When FeCoNiCuO4 (#129) is calculated with r2SCAN+U, the average volume per atom is 9.6 Å^3/atom.
We ran r2SCANh on CoAsO4 (I41md) and found that its average volume per atom is 8.8 Å^3/atom.
When VSbF8 (#2) is calculated with r2SCAN+rVV10, the average volume per atom is 13.3 Å^3/atom.
We ran DFT (r2SCAN) on LaSr2Si (#14) and found that its average volume per atom is 40.8 Å^3/atom.
We ran r2SCAN+U on PdMn3F8 (#3) and found that its average volume per atom is 13.2 Å^3/atom.
We ran DFT (r2SCAN) on IrNiMoSi2 (#11) and found that its average volume per atom is 13.2 Å^3/atom.
We ran DFT (r2SCAN) on palladium oxide (#225) and found that its average volume per atom is 11.5 Å^3/atom. Experiment gives PdO (P42/mmc) a volume of 12.23 Å³/atom (diffraction).
We ran r2SCAN+rVV10 on RhNb2O7 (P1) and found that its average volume per atom is 11.5 Å^3/atom.
When NaMn6O12P (#142) is calculated with r2SCAN+U, the average volume per atom is 10.5 Å^3/atom.
When NbAlInSe5 (#12) is calculated with r2SCAN+rVV10, the average volume per atom is 24.3 Å^3/atom.
When Al8IrRh7 (#160) is calculated with DFT (r2SCAN), the average volume per atom is 13.7 Å^3/atom.
When double perovskite MoMnSr2O6 (#14) is calculated with r2SCAN+U, the average volume per atom is 12.8 Å^3/atom. As measured, it has a volume of 12.81 Å³/atom (diffraction).
When PdGeAs2 (#26) is calculated with r2SCAN+rVV10, the average volume per atom is 19.4 Å^3/atom.
When Hf2CO2 (P-3m1) is calculated with r2SCAN+rVV10, the average volume per atom is 11.6 Å^3/atom.
When MoGeBi (#40) is calculated with r2SCAN+rVV10, the average volume per atom is 21.5 Å^3/atom.
When CuAgY2O4 (#12) is calculated with DFT (r2SCAN), the average volume per atom is 15.8 Å^3/atom.
When IrZrPtS5 (#12) is calculated with r2SCAN+rVV10, the average volume per atom is 19.1 Å^3/atom.
When Rb2SCl4 (#139) is calculated with r2SCAN+rVV10, the average volume per atom is 31.3 Å^3/atom.
When Ca2LuBe2Si3 (Cmcm) is calculated with DFT (PBEsol), the average volume per atom is 18.8 Å^3/atom.
We ran DFT (r2SCAN) on CoNbY (#57) and found that its average volume per atom is 19.6 Å^3/atom.
When In11Ni2Co5 (#5) is calculated with DFT (r2SCAN), the average volume per atom is 18.1 Å^3/atom.
We ran DFT (r2SCAN) on Zr3MoN5 (C2/m) and found that its average volume per atom is 11.7 Å^3/atom.
We ran DFT (r2SCAN) on FeV (#140) and found that its average volume per atom is 12.7 Å^3/atom. In experiments on FeV (Pm-3m), the volume is 12.32 Å³/atom (diffraction).
We ran DFT (r2SCAN) on Tb4Nd2O9 (#10) and found that its average volume per atom is 14.3 Å^3/atom.